DFT results

When RbCaClBr2 (Cmcm, no. 63) is calculated with PBE0, the calculated band gap is 6.75 eV.
When BaYCu2Si2 (P-3m1, no. 164) is calculated with DFT (r2SCAN), the calculated band gap is 0.00 eV.
We ran DFT (r2SCAN) on Hg4S3Te (Pm, no. 6) and found that its calculated band gap is 0.00 eV.
We ran HISS+SOC on TaTiCo3Cu (R3m, no. 160) (+2.4% [0001] uniaxial strain, lateral dimensions fixed) and found that its calculated band gap is 0.00 eV.
When TlGeSbBr6 (P312, no. 149) is calculated with hybrid DFT (HSE06), the calculated band gap is 2.80 eV.
When Ti2Al2WRu3 (P4mm, no. 99) is calculated with r²SCAN+SOC, the calculated band gap is 0.00 eV.
We ran DFT (r2SCAN) on FeRhCo2 (P4/mmm, no. 123) and found that its calculated band gap is 0.00 eV.
We ran hybrid DFT (HSE06) on Mo2Pd2GeSi (Pmc21, no. 26) and found that its calculated band gap is 0.00 eV.
We ran PBE0 on CdHg3S4 (R3m, no. 160) and found that its calculated band gap is 1.25 eV.
We ran rSCAN on Y2NiAl4Ge2 (I4/mmm) and found that its calculated band gap is 0.00 eV.
We ran OFR2 on Cu3Au-type Ni3Sn and found that its calculated band gap is 0.00 eV. As measured, Ni3Sn (P63/mmc) has a band gap of 0 eV (metallic, no gap).
We ran PBE0 on lithium cesium tungstate (CsLiWO4) (I-4, no. 82) and found that its calculated band gap is 7.02 eV.